compound & space group & method & mean atomic volume [Å³/atom] & experimental value \\
\hline
ordered Mg$_{0.125}$Zn$_{0.875}$O & Fm$\bar{3}$m, cubic & PBEsol+D3(BJ) & 9.4 & - \\
W$_{3}$Mo$_{4}$ & C2/m, monoclinic & EAM (force field) & 15.8 & - \\
ordered Zr$_{0.4}$Ti$_{0.6}$N & C2/m, monoclinic & GGA-PBE & 10.7 & - \\
AgInNI & C2, monoclinic & PBE+D3(BJ) & 24.6 & - \\
orthorhombic AgF$_{2}$ & - & vdW-DF & 15.7 & volume = 13.80 Å³/atom (diffraction) \\
PdSe & P4$_{2}$/mmc, tetragonal & MACE-MPA-0 (machine-learned potential) & 22.5 & PdSe (P42/mbc): volume = 19.50 Å³/atom (153 K, diffraction) \\
In$_{4}$AlP$_{3}$As$_{2}$ & Cm, monoclinic & GGA-PBEsol & 25.2 & - \\
Si$_{3}$C$_{5}$ & P$\bar{4}$3m, cubic & GGA-PBE & 9.3 & - \\
rutile MoO2 & P42/mnm & MACE-MPA-0 (machine-learned potential) & 12.2 & volume = 11.02 Å³/atom (diffraction) \\
HfVO$_{4}$ & Cmmm, orthorhombic & GGA-PBEsol & 11.0 & - \\
Bi$_{3}$SbS$_{3}$Te$_{3}$ & Cm, monoclinic & PET-MAD-S 1.6+D3(BJ) (machine-learned potential) & 30.1 & - \\
ordered Mg$_{0.75}$Zn$_{0.25}$O & Pm$\bar{3}$m, cubic & PBEsol+D3(BJ) & 9.3 & - \\
Cu2Sb-type MnAlGe & - & PET-OMat-S (machine-learned potential) & 14.9 & volume = 15.15 Å³/atom (diffraction) \\
ordered KBa$_{1.5}$Ca$_{1.5}$ & R3m, rhombohedral & PET-OMAD-S (machine-learned potential) & 53.6 & - \\
Hf$_{3}$Rh$_{3}$Si$_{2}$Ge & P$\bar{6}$, hexagonal & r²SCAN & 15.8 & - \\
InGaAlSbAs$_{2}$ & Pm, monoclinic & GGA-PBEsol & 26.5 & - \\